DFT results

| Crystal | Symmetry | Theory | Site-resolved spin magnetic moment of Mn [μB] | measured |
|---|---|---|---|---|
| barium manganese phosphide BaMn2P2 | I4/mmm | DFT-LDA | 1.11 | ordered moment = 4.2 μB (ThCr2Si2-type tetragonal, powder, for Mn, neutron diffraction) |